First-principles data

TaWN2 (C2/m) by DFT-r2SCAN => volume 11.6 Å³ per atom
SrO (P-3m1), (11-218) surface plane by DFT-r2SCAN (remark: on (1 1 −2 18), C next to Sr, H to O) => energy of CH4's fragments side by side in r2SCAN -0.12 eV
BaSrAs2 (P-62m), (10-11) surface plane by DFT-r2SCAN => surface energy 0.66 J/m²
Fe2Al3 (I4/mmm), (001) surface plane by RPBE (remark: on (001), next to Al and Fe) => energy of N2's fragments side by side in RPBE 0.02 eV
Ba4Sb2Te (Cc), (11-1) surface plane by r2SCAN+rVV10 (remark: may be polar) => surface energy 0.67 J/m²
Si16C15N (Pm) by r2SCANh => density 3.24 g/cm³, energy above competing phases 65 meV/atom
Na2Ga2O(BO3)2 (P-31c) by DFT-r2SCAN => volume 12.2 Å³ per atom
β-NaVO3 (Pnma) by DFT-r2SCAN => bulk modulus 48 GPa
zeta-V2O5 by r2SCANh => energy of formation -2.45 eV per atom [experiment: V2O5 (Pmmn): formation enthalpy = -370.6 kcal/mol (298.15 K)]
As4O8 (C2/c) by r2SCAN+rVV10 => calculated band gap 3.94 eV
Li3Ru2IrAl6 (P-3m1), (10-11) surface plane by DFT-r2SCAN => work function 3.44 eV
Sr3CuZn2Si3 (Cmcm), (001) surface by DFT-r2SCAN => work function 1.57 eV
Sr17In2Sn17O36 (Pm) by HSE06+D3 => calculated band gap with spin-orbit coupling 0.55 eV, density 5.06 g/cm³, energy above competing phases 236 meV/atom
Cs2CuP (Cmcm) by r2SCAN+rVV10 => shear modulus 7 GPa, Young's modulus 18 GPa
Hf29RuN40 (C2/m) by DFT-r2SCAN => shear modulus 131 GPa, Young's modulus 325 GPa
BaCu2O4 (P4/mbm) by r2SCAN+U => mean surface energy of the equilibrium shape 0.51 J/m², share of the equilibrium shape on its main form of face 85 %, flatness of the equilibrium shape 1, elongation of the equilibrium shape 3.34, formation energy of a 5 nm particle -1.272 eV per atom
CsIn2Te4 (C2/m) by r2SCAN+rVV10 => volume 42.4 Å³ per atom
ScZr2Ti2N4 (C2/m) by DFT-r2SCAN => density 5.78 g/cm³, energy above competing phases 13 meV/atom, cohesive energy 6.73 eV/atom, states at Fermi level 0.42 per eV per atom
Cs2Ca6Au2PbSb3 (I4mm) by r2SCAN+rVV10 => volume 32.9 Å³ per atom
LiMgCd2InS5 (Pm), (001) surface by HSE06, as a correction to r2SCAN+rVV10 => ionisation energy by HSE06 at the most stable face 7.17 eV, electron affinity by HSE06 4.78 eV
Hg2ZnBeS4 (I-4) by DFT-r2SCAN => net moment 0.00 μB per atom
TbPt3H (R3m), (11-20) surface plane by DFT-r2SCAN (remark: on (11−20), next to Pt) => barrier to splitting adsorbed CH4 in r2SCAN 1.16 eV, barrier to splitting gaseous CH4 in r2SCAN 0.86 eV, transition-state energy for splitting CH4 in r2SCAN 0.86 eV
NbAsO5 (P-1), point defect Vac_O^0 by DFT-r2SCAN => change of the net moment by a vacancy 0.00 μB
ZnSe (Pnnm) by r2SCAN+rVV10 => volume 22.6 Å³ per atom [experiment: ZnSe (F-43m): volume = 22.76 Å³/atom (diffraction)]